Calculated properties

| Crystal | Symmetry | Case | observed | Functional | Remark | Result |
|---|---|---|---|---|---|---|
| Ca2SnP2 | Cmc2_1, no. 36 | - | - | PBEsol+D3(BJ) | - | me* 3.53 m_e |
| SrCaMgP2 | Cmc2_1, no. 36 | - | - | PET-OMat-S+D3(BJ) (machine-learned potential) | - | bulk modulus K 48 GPa |
| delafossite AgGaO2 | R-3m, no. 166 | -3% uniaxial strain along [1-100] | unstrained AgGaO2 (R-3m): optical gap 2.38 eV (optical onset) | BEEF-vdW | - | calculated E_gap 0.60 eV |
| MnPt5Fe2 | I4/mmm, no. 139 | - | - | PET-OMat-S (machine-learned potential) | not the ground state; without LO-TO splitting | highest Γ-point phonon frequency 223 cm⁻¹ |
| Hf2WSn3 | R-3m, no. 166 | - | - | r2SCAN+SOC | - | mean density of states in a window of roughly ±0.2 eV centred on EF 0.821 states/eV per atom |
| Co2NiAl3 | C2/m | -1.5% biaxial strain in the (001) plane | - | r²SCAN | - | frequency of the lowest Γ-point optical mode (negative values denote imaginary frequencies) 178.8 cm⁻¹ |
| RbN3 | R-3m, no. 166 | on the lattice of KN3 | - | DD-PBE0 | - | calculated E_gap 7.50 eV |
| CsRbGeCl4 | I4mm, no. 107 | +1% uniaxial strain along [110] | - | LDA | - | E(ε) − E(0) 0.259 meV/atom; applied uniaxial stress (σ > 0 for tension) 0.270 GPa |
| Sc2GeTe | P63/mmc | +3.6% uniaxial strain along [11-20] | - | r²SCAN | - | ⟨ε⊥⟩ -0.917 % |
| tetragonal YC2 | I4/mmm | +2% biaxial strain in the (001) plane, other dimensions held | - | HISS | - | mean density of states in a window of roughly ±0.2 eV centred on EF 0.221 states/eV per atom; Fermi velocity averaged over the Fermi surface 10.68 10⁵ m/s; E(ε) − E(0) 8.721 meV/atom; direction-averaged in-plane stress σip (positive for tension) 4.878 GPa |
| Pb2O3 | P2_1/c, no. 14 | at 8 GPa | Pb2O3 (P21/c) at ambient pressure: volume 15.28 Å³/atom (diffraction) | r²SCAN | - | mean atomic volume 14.5 Å^3/atom |
| ordered ScSi0.25Ge0.75 | Cm, no. 8 | - | - | GGA-PBEsol | - | longitudinal wave speed cL in a polycrystal 6.269 km/s; isotropic aggregate VS 3.714 km/s; θD^el 464.5 K |
| AgFeI4 | I-4 | - | - | TASK | not the ground state | magnetization M 0.83 μ_B/atom |
| Lu3Ag2Al | P-3m1, no. 164 | on the lattice of Y3Ag2Al | - | r²SCAN | - | calculated E_gap 0.00 eV |
| AgScGeS4 | I-4, no. 82 | - | - | LDA | doubtful: it relaxed to a cell whose proportions differ from the given one's by over 8% | frequency of the lowest Γ-point optical mode (negative values denote imaginary frequencies) 40.06 cm⁻¹ |
| LiZrPdAl | F-43m, no. 216 | - | - | GGA-PBEsol | - | mean atomic volume 15.6 Å^3/atom |
| LaCuO2 | P6_3/mmc, no. 194 | - | - | rev-vdW-DF2 | - | me* 0.97 m_e |
| SrPdSb | P6_3/mmc, no. 194 | - | - | HSE03+SOC | - | mean density of states in a window of roughly ±0.2 eV centred on EF 0.702 states/eV per atom |
| Au2AgAl | Cmmm, no. 65 | - | - | GGA-PBEsol | doubtful | unit-cell parameter b 7.204 angstrom |
| Ti2SnN | R3m, no. 160 | - | - | GGA-PBEsol | - | C13 108.8 GPa; C33 285.7 GPa; C44 95.50 GPa; direction-averaged Drude plasma frequency 4.510 eV; Drude ħω_p (ab-plane component) 5.199 eV; ħω_p,c 2.637 eV |
| K3ClBr2 | P-3m1 | at 0.5 GPa | - | r²SCAN | - | mean atomic volume 33.4 Å^3/atom |
| anatase (TiO2) | - | +4.5% shear strain between [001] and [100] | TiO2 (I41/amd): exciton binding 0.18 eV (for the direct exciton, relative to the direct gap, at 20 K, by photoemission and ellipsometry, on an n-doped single crystal); unstrained TiO2 (anatase, I41/amd): refractive index 2.6 (at 589 nm, single listed index) | HSE06+BSE | - | ground-state direct-exciton binding energy 0.359 eV; EX (lowest bright state) 3.599 eV; refractive index at 589 nm including excitonic effects 2.587 |
| W3S8O | Cmmm, no. 65 | at 2 GPa | - | r2SCAN-L | - | calculated E_gap 0.00 eV |
| TiGeO4 | Cmmm | - | - | r²SCAN | - | calculated E_gap 1.69 eV |
| CdZn2S3 | Imm2 | - | - | PET-MAD-S 1.6 (machine-learned potential) | - | mean atomic volume 21.3 Å^3/atom |
| Sc2SnC | R-3m, no. 166 | - | - | GGA-PBEsol | without LO-TO splitting | highest Γ-point phonon frequency 522 cm⁻¹ |
| Sr3Sc2Ag2O5Se2 | I4/mmm, no. 139 | - | - | r²SCAN | - | formation energy from the elements -2.64 eV/atom |
| Cr2N | P6_3/mmc, no. 194 | - | Cr2N (hexagonal, P-31m): density 6.51 g/cm³ (theoretical density) | r²SCAN | - | theoretical density 7.110 g/cm3; mean nearest-neighbour distance 1.980 angstrom; a 2.627 angstrom; c lattice constant 9.223 angstrom; ⟨d⟩ from the Cr site to its 3 NNs 1.980 angstrom |
| YHfPdCu | F-43m | - | - | r2SCAN+D3(BJ)-ATM | - | formation energy from the elements -0.37 eV/atom |
| Zr2TiS2Se4 | P-3m1, no. 164 | - | - | MS0 | doubtful: the gap is so narrow that the bands may be crossed or inverted | calculated direct gap Eg,dir 0.134 eV |
| SrAlB2O6 | R-3 | - | - | MACE-MPA-0 (machine-learned potential) | - | shear modulus (VRH average) 36.95 GPa; E_VRH 98.34 GPa; C11 206.6 GPa; C12 80.40 GPa; C13 62.82 GPa; C33 104.8 GPa |
| BaPbWO6 | P312, no. 149 | - | - | r²SCAN | - | frequency of the lowest Γ-point optical mode (negative values denote imaginary frequencies) 28.64 cm⁻¹; ⟨ε∞⟩ 4.522; directionally averaged long-wavelength refractive index 2.127 |